{"compound": "vacancy-ordered double perovskite Cs2TeCl6", "space_group": "Fm-3m", "method": "DFT-r2SCAN", "mean atomic volume [Å³/atom]": 33, "experiment": "volume 31.65 Å³/atom (diffraction)"}
{"compound": "B2NP", "space_group": "P-6m2", "method": "MACE-MPA-0+D3(BJ) (machine-learned potential)", "formation energy from the elements [eV/atom]": 0.1}
{"compound": "Bi2 Se1 Te2", "system": "ultrathin sheet", "method": "DFT (LDA)", "wavenumber of the lowest-lying optical phonon at the Brillouin zone centre (negative if imaginary) [1/cm]": 41.52}
{"compound": "Fe2 Re1 Si7", "space_group": "Cmcm", "method": "DFT-PBE", "maximum local spin moment [μ_B]": 0.600}
{"compound": "Al1 N3 Sc1 Y1", "space_group": "Cm", "system": "uniaxially strained by +2% along [010]", "method": "DFT (LDA)", "remark": "doubtful: the gap is so narrow that the bands may be inverted", "harmonic average of the effective mass of holes over crystal directions [m_e]": 0.417}
{"compound": "C1 N1 Zr2", "space_group": "R-3m", "system": "(0001) biaxial strain, ε = +1%", "method": "DFT-PBEsol", "near-Fermi-level density of states (DOS, window half-width ≈ 0.2 eV) [states/eV per atom]": 0.255, "average Fermi velocity [10⁵ m/s]": 8.083, "total energy per atom referenced to zero strain [meV per atom]": 3.826, "average in-plane normal stress (+ tensile, − compressive) [GPa]": 5.000}
{"compound": "Hf7 V1", "space_group": "P-6m2", "system": "(0001) biaxial strain, ε = -2%", "method": "DFT-PBEsol", "remark": "doubtful", "total energy per atom referenced to zero strain [meV per atom]": 10.06, "average in-plane normal stress (+ tensile, − compressive) [GPa]": -3.911}
{"compound": "Pb6SnSe7", "space_group": "I4/mmm", "method": "rev-vdW-DF2", "remark": "doubtful: it includes the strain energy of another functional's geometry", "formation energy from the elements [eV/atom]": -0.6}